beta-cristobalite silicon dioxide [I-42d], external pressure of 2 GPa | DFT (PBEsol) | electron effective mass m* 0.53 m₀ [experiment: SiO2 (amorphous): electron mass = 0.5 m_e (film, tunnelling effective mass, thermally grown thin oxide, Fowler-Nordheim tunnelling)]
cubic perovskite caesium calcium bromide [Pm-3m] | DFT (PBE) | electron effective mass m* 0.34 m₀
BaAgTeF [P4/nmm] | DFT (LDA) | electron effective mass m* 0.25 m₀
CaZn2As2 [P-3m1] | revPBE | electron effective mass m* 0.21 m₀
Al2PAs [P3m1] | DFT (PBEsol) | electron effective mass m* 0.32 m₀
GaP (gallium(III) phosphide), +2.4% biaxial strain parallel to (001), zero out-of-plane strain | PBE+D3(BJ) (remark: doubtful) | electron effective mass m* 0.10 m₀ [experiment: GaP (F-43m): electron mass = 0.25 m_e (n-type, cyclotron mass, B along [100], pulsed-field cyclotron resonance)]
ZnO (zinc(II) oxide), under biaxial strain of -1.5% in the (0001) plane | DFT (PBE) | electron effective mass m* 0.14 m₀ [experiment: unstrained ZnO (P63mc): electron mass = 0.24 mₑ]
YScIn2N4 [R-3m] | DFT (LDA) | electron effective mass m* 0.59 m₀
CdZnSSe [P3m1] | DFT (PBE) | electron effective mass m* 0.10 m₀
CdTe (cadmium(II) telluride), under biaxial strain of +1% in the (001) plane | GLLB-SC | electron effective mass m* 0.08 m₀ [experiment: unstrained CdTe (zincblende, F-43m): electron mass = 0.11 m_e (300 K)]
rutile SnO2 [P42/mnm], +1.5% biaxial strain in the (001) plane | DFT (PBE) | electron effective mass m* 0.18 m₀ [experiment: unstrained SnO2 (P42/mnm): electron mass = 0.3 m_e (density-of-states)]
YAlNAs [P3m1] | DFT (PBEsol) | electron effective mass m* 0.83 m₀
ordered LiI0.75Br0.25 [Pm-3m] | DFT (PBEsol) | electron effective mass m* 0.34 m₀
sphalerite (zinc(II) sulfide), under biaxial strain of -1.5% in the (001) plane | DFT (LDA) | electron effective mass m* 0.17 m₀ [experiment: unstrained ZnS (cubic, F-43m): electron mass = 0.34 m_e]
ordered Al0.5Ga0.5N [R-3m] | DFT (PBEsol) | electron effective mass m* 0.32 m₀
NaNGeO [R3m] | DFT (PBEsol) | electron effective mass m* 0.29 m₀
LiI [Fm-3m], +0.75% biaxial strain in the (001) plane | DFT (PBEsol) (remark: doubtful) | electron effective mass m* 0.58 m₀
GaBP2 [P-4m2] | DFT (PBEsol) (remark: doubtful: the gap is so narrow that the bands may be inverted) | electron effective mass m* 0.25 m₀
O3-NaRhO2 [R-3m], -4.5% biaxial strain parallel to (0001), zero out-of-plane strain | DFT (PBEsol) | electron effective mass m* 0.76 m₀
AlBPSb [P3m1], external pressure of 9 GPa | DFT (PBEsol) | electron effective mass m* 0.35 m₀
YInN2 [P3m1] | DFT (PBEsol) | electron effective mass m* 0.12 m₀
half-Heusler ScNiSb, under biaxial strain of +1% in the (111) plane | AM05 (remark: doubtful: the gap is so narrow that the bands may be inverted) | electron effective mass m* 0.87 m₀
B4P3N [Cm] | DFT (PBE) | electron effective mass m* 0.57 m₀
rock-salt RbI [Fm-3m] | DFT (LDA) | electron effective mass m* 0.30 m₀ [experiment: electron mass = 0.72 m_e (polaron mass, low temperature, cyclotron resonance)]
ordered Cs0.25K0.75H [Pm-3m] | DFT (PBEsol) | electron effective mass m* 0.51 m₀
MgZn2S2Te [P3m1] | DFT (PBE) | electron effective mass m* 0.15 m₀
BeTe [F-43m] | PBE+D3(BJ) | electron effective mass m* 0.29 m₀
ScAuO2 [P63/mmc], with the lattice vectors of ScAgO2 | revTPSS | electron effective mass m* 0.57 m₀
NaN3 (sodium azide) [R-3m] | DFT (r2SCAN) | electron effective mass m* 1.50 m₀
delafossite AgRhO2 [R-3m] | DFT (PBEsol) | electron effective mass m* 0.42 m₀
CsAu3S2 [P-3m1] | DFT (PBEsol) | electron effective mass m* 0.35 m₀
T2-MgAl2C2 [P-3m1], +0.8% biaxial strain in the (11-20) plane | DFT (PBEsol) | electron effective mass m* 0.36 m₀